SevenNet-0 (machine-learned potential) gives Cu2NI [P-6m2] a heat of formation of 0.79 eV/atom. HSE06+D3(BJ) predicts that C10H24P2O4 [C2/m] has a computed band gap of 4.89 eV. r2SCAN+D3(BJ) predicts that In2SeS [R3m] (remark: without LO-TO splitting) has a highest-frequency Γ mode without LO–TO splitting of 270 cm-1. DFT-PBEsol predicts that AlIn4Sb3As2 [R3m] has a heat of formation of -0.12 eV/atom. DFT-PBEsol predicts that MnCu14Sn [P4/mmm] has a B0 of 153 GPa. SevenNet-0 (machine-learned potential) predicts that NbRh2Co [P4/mmm] has a heat of formation of -0.37 eV/atom. DFT-HSE06 predicts that Mg2SiGeP2As2 [P1] (P1 order with 58% unlike pairs) has a density of 3.317 g/cm3, an average distance from each atom to its closest neighbor of 2.360 Å, a cell parameter a of 6.705 Å, a length of lattice vector b of 6.751 Å and a cell length c of 8.245 Å. BEEF-vdW gives Sc2TiO [P63/mmc] ((0001) plane strained biaxially by -1%) a cell volume per atom of 15.8 A^3/atom. evGW0@r2SCAN gives Bi2Si2O7 [C2/m] ((001) plane strained biaxially by +0.5%) a computed direct gap Eg,dir of 4.013 eV. AM05 gives MnCoPd2Ni2 [P2/m] (+1.5% uniaxial deformation along [010]) a net spin moment of 1.18 μB per atom. SevenNet-0 (machine-learned potential) gives HfIrCu [Cmcm] a heat of formation of -0.61 eV/atom. DFT-PBEsol predicts that Ti2WAl [P4/mmm] has a cell volume per atom of 15.8 A^3/atom. DFT-PBEsol gives Nb3VRh4 [I4/mmm] a DOS within ~0.2 eV of EF of 0.902 states/eV per atom. DFT-HSE06 gives rutile VO2 [P42/mnm] a maximum atom-resolved spin moment of 1.021 μB. PBEsol+DMFT gives Ir3Co4Rh [P4mm] (under an applied pressure of 4.5 GPa) a largest screened d-shell local moment in the paramagnetic phase of 1.220 μB, a max. d-shell μ_inst of 1.733 μB and a m*/m_band of 2.419. r2SCAN0 predicts that Ga4Al3PAs6 [R3m] has a computed band gap of 2.72 eV. DFT-r2SCAN predicts that Zr2Mo2CN3 [Imm2] (-0.5% uniaxial deformation along [010]) has a cell parameter a of 3.026 Å, a length of lattice vector b of 11.47 Å, a cell length c of 5.259 Å, a density of 7.793 g/cm3, an average distance from each atom to its closest neighbor of 2.190 Å and a min. C–1NN distance of 2.118 Å. DFT-r2SCAN predicts that MgCu2Ga [I-4m2] has an average distance from each atom to its closest neighbor of 2.669 Å, a cell parameter a of 3.774 Å, a cell length c of 7.836 Å and an average nearest-neighbor distance at the 12-coordinate Cu site of 2.703 Å. rev-vdW-DF2 gives Au2WS4 [I-42m] a B0 of 31 GPa. DFT-HSE06 predicts that NbV2Si [Ama2] (+1% (100) biaxial strain, out-of-plane dimension fixed) has a computed band gap of 0.00 eV. r2SCAN+D4 gives Sb2S3 [P21/m] a heat of formation of -0.31 eV/atom. As measured, Sb2S3 (Pnma) has a formation enthalpy of -36 kcal/mol (298 K). DFT (LDA) gives Ti5FeZn4 [P4/mmm] a B0 of 149 GPa. LAK gives Cu5Al2 [I4/mmm] (under an applied pressure of 2.5 GPa) an optical reflectance for 589 nm light of 69.78 %, an index of refraction at 589 nm of 1.137, an extinction coefficient at 589 nm of 3.238, an index of refraction at 193 nm of 1.270 and an extinction coefficient at 193 nm of 1.952. MACE-MPA-0 (machine-learned potential) gives Ti2CoCu [P4/mmm] a heat of formation of -0.21 eV/atom. rev-vdW-DF2 predicts that InSeBr [P63mc] (remark: doubtful: the cell is unstable against strain in DFT) has a polycrystalline shear modulus in the Voigt-Reuss-Hill approximation of 8.59 GPa, a VRH-averaged elastic modulus E of 23.01 GPa, a single-crystal elastic constant C11 of 54.57 GPa, a single-crystal elastic constant C12 of 36.67 GPa, a single-crystal elastic constant C13 of 10.15 GPa and a single-crystal elastic constant C33 of 24.15 GPa. HSE12s predicts that Hf4BP3 [Pm-3m] has a DOS within ~0.2 eV of EF of 0.234 states/eV per atom. rVV10 predicts that C4H10Se [P21] (under an applied pressure of 2 GPa) has an average electron effective mass of 0.97 m₀. DFT-HSE06 gives Y2Ir4InGe3 [P-4m2] a computed band gap of 0.00 eV. TPSSh predicts that C6H11NSe5 [P1] has a computed band gap of 2.28 eV. MACE-MPA-0 (machine-learned potential) predicts that Ni2Cu3Pt3Al2 [Pm] has a cell volume per atom of 13.5 A^3/atom. HSE06+D3(BJ) predicts that C6H9N3S2 [P21] ((001) plane strained biaxially by +1.5%) (remark: doubtful: the cell isn't fully relaxed) has a computed direct gap Eg,dir of 2.864 eV, a direction-averaged hole mass mh (harmonic mean) of 2.852 m₀, an E_strain of 0.239 meV per atom and an average of the two in-plane principal stresses (tension taken as positive) of 0.273 GPa. MACE-MPA-0 (machine-learned potential) predicts that MnTe [P63/mmc] ((0001) plane strained biaxially by -1%) has a cell volume per atom of 23.8 A^3/atom. Experimentally, unstrained MnTe (P63/mmc) has a volume of 25.25 Å³/atom (diffraction).